Computed values

1T-palladium ditelluride by r2SCANh → formation energy -0.35 eV/atom; vs observed: formation enthalpy = -75.75 kJ/mol (298.15 K, solution calorimetry)
tetragonal pentamolybdenum trisilicide by MACE-MPA-0 (a learned potential that was trained on PBE), at its own relaxed structure and not DFT's → formation energy -0.42 eV/atom; vs observed: formation enthalpy = -285 kJ/mol (298 K)
scheelite-type calcium molybdate by vdW-DF2 → formation energy -2.93 eV/atom; vs observed: formation enthalpy = -1546.8 kJ/mol (298 K)
Heusler-type trimanganese silicide by rVV10 → formation energy -0.30 eV/atom; vs observed: formation enthalpy = -103 kJ/mol (298 K)
L12 LuPt<sub>3</sub> by r²SCAN → formation energy -1.08 eV/atom
cadmium silicon phosphide chalcopyrite by BLYP → formation energy -0.24 eV/atom; vs observed: formation enthalpy = -108.8 kJ/mol
rock-salt calcium telluride (space group #225) by optB86b-vdW → formation energy -1.72 eV/atom; vs observed: formation enthalpy = -65 kcal/mol (NaCl type, 298 K)
NaOsO3 (space group Pnma) by vdW-DF3-opt2 → formation energy -1.42 eV/atom
HfAu2 (space group I4/mmm) by r²SCAN → formation energy -0.60 eV/atom
rock-salt lanthanum monotelluride (space group #225) by MS2 → formation energy -1.68 eV/atom; vs observed: formation enthalpy = -279.2 kJ/mol (298 K, Knudsen effusion mass spectrometry)
cubic perovskite cesium calcium chloride (space group #221) by rVV10 → formation energy -2.53 eV/atom
cobalt phosphorus trisulfide (CoPS<sub>3</sub>) (space group #12) by BEEF-vdW → formation energy -0.21 eV/atom
foordite (tin niobate) by optB88-vdW → formation energy -2.64 eV/atom
Ruddlesden-Popper Ba<sub>2</sub>S<sub>4</sub>Zr by r2SCAN0 → formation energy -2.33 eV/atom
CdSb (space group Pbca) by r²SCAN → formation energy -0.11 eV/atom; vs observed: formation enthalpy = -14.4 kJ/mol (298 K)
CdCsInTe<sub>3</sub> (space group #15) by AM05 → formation energy -0.62 eV/atom
pyromorphite (lead chlorophosphate) by LDA → formation energy -2.13 eV/atom
nickel(II) sulfate (NiSO<sub>4</sub>) (space group #63) by HSE06 → formation energy -1.50 eV/atom; vs observed: formation enthalpy = -213 kcal/mol (298 K, dissociation pressure)
SbAs (space group R3m) by HSEsol → formation energy -0.01 eV/atom
La3Si2 (space group P4/mbm) by revPBE → formation energy -0.63 eV/atom
farringtonite (trimagnesium phosphate) by SCAN → formation energy -2.90 eV/atom; vs observed: formation enthalpy = -3780.7 kJ/mol (298 K)
GeP<sub>4</sub>Rb<sub>4</sub>Se<sub>12</sub> (space group #29) by PBE+D3 → formation energy -0.54 eV/atom
Tl6SeI4 (space group P4/mnc) by HSE06 → formation energy -0.66 eV/atom; vs observed: formation enthalpy = -609.7 kJ/mol (298 K, EMF)
pyrite-type platinum diarsenide by RPBE → formation energy -0.44 eV/atom; vs observed: formation enthalpy = -176 kJ/mol (give or take 0.051, at 298 K, from decomposition pressures by torsion effusion)
A15 SnV<sub>3</sub> by SCAN → formation energy -0.15 eV/atom; vs observed: formation enthalpy = -66.9 kJ/mol (cubic, 298 K)
schreibersite (triiron phosphide) by rev-vdW-DF2 → formation energy -0.36 eV/atom; vs observed: formation enthalpy = -39 kcal/mol (298 K)
inverse Heusler CoFe<sub>2</sub>Ga by BLYP → formation energy -0.06 eV/atom
lutetia (Lu<sub>2</sub>O<sub>3</sub>) (space group #206) by BEEF-vdW → formation energy -3.57 eV/atom; vs observed: formation enthalpy = -1880 kJ/mol
alpha-germanium selenide (space group #62) by HSE06 → formation energy -0.20 eV/atom; vs observed: formation enthalpy = -50.3 kJ/mol (298.15 K)
phenakite (beryllium silicate) by revPBE+D3 → formation energy -2.67 eV/atom; vs observed: formation enthalpy = -2149.3 kJ/mol, or -3.1823 eV/atom (298.15 K)
rock-salt silver chloride (space group #225) by optB86b-vdW → formation energy -0.55 eV/atom; vs observed: formation enthalpy = -127 kJ/mol (cubic, 298 K)
tetragonal tungsten monoboride by AM05 → formation energy -0.45 eV/atom; vs observed: formation enthalpy = -71.1 kJ/mol, or -0.368 eV/atom (tetragonal, 298 K)